DFT results

PET-OMAD-S (machine-learned potential) run on BaGe₂ in P3̄m1 finished: volume = 26.9 Å³/atom; vs experiment: BaGe2 (I41/amd): volume = 27.93 Å³/atom (diffraction)
HSE06 run on cubic Rb₂GeF₆ finished: calculated smallest direct gap = 8.711 eV
PBEsol run on rhombohedral Bi in R-3m, at 1 GPa finished: bulk modulus = 45 GPa; vs experiment: Bi (R-3m) at ambient pressure: bulk modulus = 31.3 GPa (cast)
PBEsol run on ordered CuI₀.₇₅Cl₀.₂₅ in P4̄3m finished: density = 5.733 g/cm³, mean distance to the nearest neighbour = 2.432 Å, lattice constant a = 5.791 Å, mean distance from I to its 4 nearest neighbours = 2.563 Å, mean distance from Cl to its 4 nearest neighbours = 2.353 Å
optB88-vdW run on Ir₃Nb in Pm3̄m finished: density of states within about 0.2 eV of the Fermi level = 0.407 states/eV per atom, mean Fermi velocity = 6.011 10⁵ m/s
LDA run on 3C-SiC in F4̄3m, -2% uniaxial strain along [001] finished: volume = 10.0 Å³/atom; vs experiment: unstrained SiC (F-43m): volume = 10.35 Å³/atom (diffraction)
r²SCAN run on Ga₂La in P6/mmm, on the lattice of YGa2 finished: density of states within about 0.2 eV of the Fermi level = 0.521 states/eV per atom, mean Fermi velocity = 4.713 10⁵ m/s
r²SCAN run on vacancy-ordered double perovskite SnCs₂Cl₆ in Fm3̄m, +0.5% biaxial strain in the (001) plane finished: volume = 31.9 Å³/atom; vs experiment: unstrained SnCs2Cl6 (Fm-3m): volume = 30.77 Å³/atom (diffraction)
PBEsol run on NiAg2Al in F-43m, on the lattice of NiCu2Al finished: density of states within about 0.2 eV of the Fermi level = 0.326 states/eV per atom, mean Fermi velocity = 10.06 10⁵ m/s, elastic constant C11 = 380.8 GPa, elastic constant C12 = 385.1 GPa, elastic constant C44 = 137.0 GPa, largest spin moment on one atom = 0.000 μB
PBEsol run on HfSiC₂ in P3m1, -1.6% uniaxial strain along [1-100] finished: mean transverse strain = 0.500 %
PBEsol run on B2 SbIn finished: volume = 25.9 Å³/atom; vs experiment: SbIn (F-43m): volume = 33.85 Å³/atom (diffraction)
PBE run on rock-salt CdS finished: energy relative to the zinc blende structure = 140.0 meV/atom
LDA (VWN) run on IrCu in P-6m2 finished: density of states within about 0.2 eV of the Fermi level = 1.186 states/eV per atom, mean Fermi velocity = 3.026 10⁵ m/s, Drude plasma energy (mean over directions) = 6.062 eV, Drude plasma energy (in the basal plane) = 6.749 eV, Drude plasma energy (along c) = 4.376 eV, resistivity times mean free path, ρλ (mean over directions) = 6.412 10⁻¹⁶ Ω m²
r²SCAN run on AlPd in P2₁3 finished: volume = 14.4 Å³/atom
PBE run on SnGeSi₄ in I4̄m2, +1.5% biaxial strain in the (001) plane finished: calculated band gap = 0.25 eV
optB88-vdW run on Cu3Au-type Ir₃Zr finished: density of states within about 0.2 eV of the Fermi level = 0.740 states/eV per atom, mean Fermi velocity = 5.012 10⁵ m/s